{"formula": "S3Sb4Se3", "sg": "Pmc21", "xc": "MACE-MPA-0+D3(BJ) (machine-learned potential)", "volume [Å³ per atom]": 25.5}
{"formula": "CoP3 skutterudite", "case": "ruthenium-on-cobalt substitution, sublattice concentration 1/8", "xc": "DFT (PBEsol)", "remark": "doubtful", "density of states within about 0.4 eV of the Fermi level [states/eV per atom]": 0.100}
{"formula": "BeCo2Ti(110) surface", "sg": "Fm-3m", "case": "7.9-Å-thick slab", "xc": "DFT (r2SCAN)", "work function [eV]": 4.47}
{"formula": "MoN(11-20) surface", "sg": "P63/mmc", "case": "4.2-Å-thick slab", "xc": "DFT (PBEsol)", "work function [eV]": 4.10, "measured": "MoN (phase not stated): work function = 5.33 eV (capacitor top electrode material)"}
{"formula": "As2GaIn4Sb3", "sg": "Cm", "xc": "PET-OMat-S (machine-learned potential)", "longitudinal speed of sound in a polycrystal [km/s]": 3.661, "transverse speed of sound in a polycrystal [km/s]": 2.032, "elastic Debye temperature [K]": 211.6}
{"formula": "MnPtSb", "sg": "F-43m", "case": "(110) surface, 8.8 Å film", "xc": "DFT-LDA", "density of states within about 0.2 eV of the Fermi level [states/eV per atom]": 0.307, "spin polarisation near the Fermi level [%]": 71.84, "largest spin moment on one atom [μB]": 3.949}
{"formula": "Bi2GdIO4", "sg": "P4/mmm", "xc": "DFT (PBEsol)", "calculated widest gap near the Fermi level [eV]": 1.260, "calculated gap between filled and empty levels [eV]": 1.260}
{"formula": "Au5CuNi2", "sg": "P2/m", "xc": "DFT-LDA", "mean distance from Cu to its 12 nearest neighbours [Å]": 2.774, "mean distance from Au to its 12 nearest neighbours [Å]": 2.745}
{"formula": "half-Heusler PtSbSc", "case": "nickel-on-platinum substitution, sublattice concentration 1/8", "xc": "DFT (PBEsol)", "substitution energy [eV]": 0.87}
{"formula": "PtSe2", "case": "freestanding sheet", "xc": "DFT-LDA", "ionization potential [eV]": 5.91}
{"formula": "Sn2PbSi", "sg": "P21/m", "case": "(010) surface, 6.7 Å film", "xc": "DFT (PBEsol)", "density of states within about 0.2 eV of the Fermi level [states/eV per atom]": 0.353}
{"formula": "HfN2Zr", "sg": "P-3m1", "case": "neutral nitrogen monovacancy (next to 3 Hf and 3 Zr), 32 atoms/cell", "xc": "DFT (r2SCAN)", "mean outward shift of the defect site's first shell of neighbours [Å]": 0.035, "largest shift of a host atom [Å]": 0.059}
{"formula": "zinc-blende SiGe", "sg": "F-43m", "case": "(110) surface, 7.9 Å film, hydrogen-capped", "xc": "HSE06@PBE", "electron affinity [eV]": 3.07}
{"formula": "Au2InGa2", "sg": "P63/mmc", "xc": "PET-OMAD-S (machine-learned potential)", "volume [Å³ per atom]": 19.9}
{"formula": "YSc2InN4", "sg": "I-4m2", "case": "(100) surface, 11.6 Å film", "xc": "DFT (PBEsol)", "ionization potential [eV]": 3.77}
{"formula": "Ca2Ge", "sg": "Pnma", "xc": "DFT (r2SCAN)", "lattice constant a [Å]": 7.657, "lattice constant b [Å]": 4.840, "lattice constant c [Å]": 9.022, "measured": "a = 7.734, b = 4.834, c = 9.069 Å (diffraction, on the paper's own axes)"}